Computed values

Cd2UO5 [C2/c], biaxial ε∥ = +2%, (001) plane
functional: DFT-r2SCAN
remark: doubtful: two programs disagree under PBEsol
lattice constant b: 5.476 Å
longest distance from Cd to its first shell of neighbours: 2.446 Å

CO2 [Cmce], at 0.5 GPa
functional: r2SCAN+D3(BJ)
remark: doubtful
lattice constant b: 4.740 Å
lattice constant c: 6.409 Å

C10H8BrN3O2 [P21/m]
functional: r2SCAN+D3(BJ)
remark: doubtful
lattice constant b: 6.729 Å

C7H13Cl2N [P212121], 1 GPa
functional: r2SCAN+D3(BJ)
remark: doubtful: two programs disagree under rVV10
lattice constant b: 9.215 Å
change in volume: -6.352 %
experiment: C7H13Cl2N (P212121): a = 8.312, b = 9.493, c = 11.608 Å (293 K, diffraction, on the paper's own axes)

C4H6 [C2/m]
functional: r2SCAN+D3(BJ)
remark: doubtful
lattice constant b: 6.193 Å
lattice constant c: 3.951 Å
experiment: a = 7.159, b = 6.455, c = 4.078 Å (5 K, high-resolution neutron powder diffraction, on the paper's own axes)

PtNi3V6 [Amm2], 12 GPa
functional: DFT-r2SCAN
remark: doubtful
lattice constant b: 3.491 Å

C8H6N2O2S4 [P-1], 4 GPa
functional: HSE06+D3
remark: doubtful: two programs disagree under rVV10
lattice constant b: 5.390 Å
experiment: C8H6N2O2S4 (P-1): a = 4.733, b = 5.627, c = 10.879 Å (single crystal, 298 K, single-crystal X-ray diffraction, on the paper's own axes)

C6H9N3S2 [P21]
functional: rVV10
remark: doubtful
lattice constant b: 7.413 Å

AgC5N6H3 [P21/c], +1.2% axial strain in the [001] direction
functional: DFT-r2SCAN
lattice constant b: 12.48 Å
lattice constant c: 14.67 Å
density: 2.616 g/cm³
mean distance to the nearest neighbour: 1.293 Å
shortest distance from H to its first shell of neighbours: 1.082 Å
longest distance from H to its first shell of neighbours: 1.085 Å
experiment: AgC5N6H3 (P21/c): a = 3.546, b = 12.373, c = 14.679 Å (single crystal, single-crystal X-ray diffraction, on the paper's own axes)

C2H7ClN4O5 [P21/c]
functional: r2SCAN+D3(BJ)
remark: doubtful: two programs disagree under rVV10
lattice constant b: 9.536 Å

CH4N2Se [Pmc21], 3 GPa
functional: HSE06+D3
remark: doubtful: two programs disagree under rVV10
lattice constant b: 5.595 Å
lattice constant c: 6.827 Å

C3H6CrN2O6 [P21/m]
functional: r2SCAN+rVV10
lattice constant b: 6.349 Å
lattice constant c: 8.163 Å
density: 2.024 g/cm³
mean distance to the nearest neighbour: 1.194 Å
β of the conventional cell: 112.4 °

Ni2CuSe6 [C2/m], +1% uniaxial strain along [010]
functional: DFT-PBEsol
lattice constant b: 3.603 Å

C10H6N4O4 [Fmmm]
functional: r2SCAN+D3(BJ)
lattice constant b: 8.937 Å
lattice constant c: 17.12 Å
density: 1.810 g/cm³
mean distance to the nearest neighbour: 1.178 Å
shortest distance from N to its first shell of neighbours: 1.051 Å
longest distance from N to its first shell of neighbours: 1.051 Å
experiment: a = 6.117, b = 8.97, c = 17.25 Å (293 K, diffraction, on the paper's own axes)

C4H10Se [P21], 1 GPa
functional: rVV10
remark: doubtful
lattice constant b: 4.860 Å
change in volume: -7.355 %

SnBaO2 [Pmmn]
functional: r2SCAN+rVV10
lattice constant b: 6.402 Å
lattice constant c: 7.525 Å
density: 5.053 g/cm³
mean distance to the nearest neighbour: 2.150 Å